formula & space group & system & theory & volume [Å³ per atom] & measured \\
\hline
SnGe3O4 & Pm & - & rev-vdW-DF2 & 16.7 & - \\
lithium formate monohydrate (LiCH3O3) & - & - & PBE+D3(BJ) & 9.6 & - \\
Zn2CaNSb & Pmmm & - & GGA-PBEsol & 17.4 & - \\
Hf3SiO8 & Immm & Imm2 order & GGA-PBEsol & 11.2 & - \\
RuTiSr2O6 & P4/mmm & - & vdW-DF-cx & 11.9 & - \\
B2 IrAl & Pm-3m & at 5 GPa & PET-OMAD-S (machine-learned potential) & 13.1 & - \\
Al2ZnO4 spinel & Fd-3m & (001) in-plane biaxial strain of -3% & revPBE & 9.6 & unstrained Al2ZnO4 (Fd-3m): volume 9.44 Å³/atom (diffraction) \\
Ge2SSe & R-3m & under 1 GPa & SevenNet-l3i5 (machine-learned potential) & 21.2 & - \\
2H-SnS2 & P-3m1 & (0001) in-plane biaxial strain of -0.8% & DFT-LDA & 21.3 & - \\
InCuSe2 & R3m & (10-10) in-plane biaxial strain of -2.25% & MACE-MPA-0 (machine-learned potential) & 24.6 & unstrained InCuSe2 (I-42d): volume 24.24 Å³/atom (diffraction) \\
AlCuRh & P3m1 & - & GGA-PBE & 13.8 & - \\
Ge3Si & P-3m1 & (11-20) in-plane biaxial strain of +1% & Tersoff (force field) & 22.3 & - \\
Ti3SrBa2O9 & P4/mmm & - & GGA-PBE & 12.7 & - \\
TaZrN2 & P-6m2 & - & PET-MAD-S 1.6 (machine-learned potential) & 11.2 & - \\
TaLi3Se2Te2 & Cc & - & MACE-MPA-0 (machine-learned potential) & 34.0 & - \\
Ti2Zr3Si3 & P6_3/mcm & - & revTPSS & 17.2 & - \\
GeRuSe4 & Cmmm & - & GGA-PBE & 22.6 & - \\
Zn3CdO4 & P3m1 & (0001) in-plane biaxial strain of -0.75% & GGA-PBEsol & 12.7 & - \\
PtVHf2Si4 & Pm & +1% [100] uniaxial strain & PET-MAD-S 1.6 (machine-learned potential) & 15.8 & - \\
AuIn4 & Ccce & -1% biaxial strain in the (010) plane & r²SCAN & 24.8 & - \\
Ru2TaTi & P4/mmm & - & MS2 & 14.8 & - \\
Zn4CdMgO6 & P2/m & (001) in-plane biaxial strain of +0.8% & MACE-MPA-0 (machine-learned potential) & 10.8 & - \\
InLaNb2O7 & I-4m2 & - & SevenNet-l3i5 (machine-learned potential) & 16.7 & - \\
MgSn & Fm-3m & - & r²SCAN & 26.1 & - \\